{"compound": "Na4ZrCO6", "space_group": "C2", "system": "+3% (010) biaxial strain, out-of-plane dimension fixed", "method": "DFT-PBE", "electron effective mass [m_e]": 0.59}
{"compound": "Li2O", "space_group": "Pn-3m", "method": "SevenNet-l3i5 (machine-learned potential)", "remark": "without LO-TO splitting", "highest zone-center phonon [cm-1]": 763, "measured": "Li2O (antifluorite, Fm-3m): highest zone-centre phonon = 520 cm⁻¹ (powder, Raman spectroscopy)"}
{"compound": "Cd6SeSTe4", "space_group": "P3", "system": "uniaxial [1-100] strain of -1.2%", "method": "DFT-r2SCAN", "volume [Å³/atom]": 32}
{"compound": "HfSSe", "space_group": "P2/m", "system": "-1.5% biaxial strain in the (100) plane", "method": "MACE-MPA-0+D3(BJ) (machine-learned potential)", "volume [Å³/atom]": 22}
{"compound": "KScZr2O6", "space_group": "P4/mmm", "method": "DFT-PBE", "remark": "doubtful", "hole mass (harmonic mean over directions) [m_e]": 1.279}
{"compound": "GaAl4PAs4", "space_group": "R3m", "system": "-2% biaxial strain in the (0001) plane", "method": "DFT-r2SCAN", "energy relative to the unstrained cell [meV/atom]": 10.30, "mean in-plane stress, positive in tension [GPa]": -3.810}
{"compound": "NbTi3Si2Ge2", "space_group": "Pmmm", "method": "DFT-PBEsol", "formation energy [eV/atom]": -0.5}
{"compound": "Cu2SnP2Cl2", "space_group": "Fmm2", "system": "+2.4% [001] uniaxial strain, lateral dimensions fixed", "method": "PBE+D3(BJ)", "mean distance to the nearest neighbour [Å]": 2.342, "shortest distance from P to its first shell of neighbours [Å]": 2.130, "longest distance from P to its first shell of neighbours [Å]": 2.254}
{"compound": "InAlN2", "space_group": "Cm", "system": "+1.6% biaxial strain in the (001) plane", "method": "DFT-PBE", "electron effective mass [m_e]": 0.16}
{"compound": "LaRu3Pb2", "space_group": "P6/mmm", "system": "pressure: 6 GPa", "method": "vdW-DF2", "computed band gap [eV]": 0.0}
{"compound": "TiMoGe", "space_group": "R3m", "method": "DFT-PBE", "volume [Å³/atom]": 18}
{"compound": "Nb2W2S5TeSe2", "space_group": "Pm", "method": "DFT (LDA)", "density of states within about 0.4 eV of the Fermi level [states/eV per atom]": 0.347}
{"compound": "In4Ga2N3As3", "space_group": "Cm", "method": "DFT (LDA)", "formation energy [eV/atom]": -0.1}
{"compound": "WMoSi4", "space_group": "P2", "system": "ε_biax = -1% in the (001) plane", "method": "DFT-PBE", "computed band gap [eV]": 0.0}
{"compound": "Cd3F2Br2Cl2", "space_group": "Fmmm", "system": "+2% [010] uniaxial strain, lateral dimensions fixed", "method": "revPBE+D3", "computed band gap [eV]": 2.1}
{"compound": "SrPbTi2O6", "space_group": "P4/mmm", "system": "ε_biax = -0.75% in the (001) plane", "method": "revTPSS", "remark": "doubtful", "electron effective mass [m_e]": 0.62}
{"compound": "YNi2B2C", "space_group": "I4/mmm", "system": "+2% biaxial strain in the (001) plane", "method": "WC", "density of states within about 0.2 eV of the Fermi level [states/eV per atom]": 0.442}
{"compound": "In2Al2As3Bi", "space_group": "R3m", "method": "DFT-PBEsol", "density of states within about 0.2 eV of the Fermi level [states/eV per atom]": 0.116}
{"compound": "SnMoSe4", "space_group": "P-6m2", "system": "pressure: 6 GPa", "method": "rev-vdW-DF2", "lattice constant a [Å]": 3.460, "lattice constant c [Å]": 11.94, "density [g/cm³]": 7.118, "mean distance to the nearest neighbour [Å]": 2.625}
{"compound": "TaTiRu2Co2", "space_group": "Imm2", "method": "DFT-r2SCAN", "remark": "doubtful: it includes the strain energy of another functional's geometry", "formation energy [eV/atom]": -0.1}
{"compound": "Nb2O5", "space_group": "Pmm2", "system": "ε_biax = +1% in the (010) plane", "method": "DFT-PBEsol", "electron effective mass [m_e]": 0.58, "measured": "unstrained Nb2O5 (phase not stated): electron mass = 3 m_e (density-of-states)"}
{"compound": "HgZnSTe", "space_group": "R3m", "method": "PET-MAD-S 1.6 (machine-learned potential)", "volume [Å³/atom]": 27}
{"compound": "Ga6Se7", "space_group": "P21/m", "method": "DFT-r2SCAN", "remark": "doubtful: it includes the strain energy of another functional's geometry", "formation energy [eV/atom]": -0.5}
{"compound": "HfZr3S8", "space_group": "I-42m", "method": "DFT-PBEsol", "density [g/cm³]": 4.885, "mean distance to the nearest neighbour [Å]": 2.502, "lattice constant a [Å]": 6.171, "lattice constant c [Å]": 12.65, "mean distance from the S site to its 2 nearest neighbours [Å]": 2.533}
{"compound": "LiAgCl2", "space_group": "R-3m", "method": "GW (G₀W₀@PBEsol)", "computed band gap [eV]": 4.4}
{"compound": "TiO2(B)", "space_group": "C2/m", "system": "ε_biax = +1.5% in the (001) plane", "method": "SevenNet-l3i5 (machine-learned potential)", "energy relative to the unstrained cell [meV/atom]": 5.234, "mean in-plane stress, positive in tension [GPa]": 4.454}
{"compound": "In2AlGaP4", "space_group": "Pm", "method": "PET-OMat-S (machine-learned potential)", "formation energy [eV/atom]": -0.4}
{"compound": "KLiNb2O6", "space_group": "R3", "method": "DFT-PBE", "electron effective mass [m_e]": 1.09}
{"compound": "InGaAlP3", "space_group": "Imm2", "method": "DFT (LDA)", "volume [Å³/atom]": 22}
{"compound": "AlB5N3P3", "space_group": "Amm2", "method": "PBE+D3(BJ)", "computed band gap [eV]": 0.5}
{"compound": "TiSiO4", "space_group": "C2", "method": "DFT-r2SCAN", "shortest distance from Si to its first shell of neighbours [Å]": 1.615, "longest distance from Si to its first shell of neighbours [Å]": 1.617}
{"compound": "CuAg2TeS3Br", "space_group": "Cm", "method": "DFT-PBEsol", "electron effective mass [m_e]": 0.25}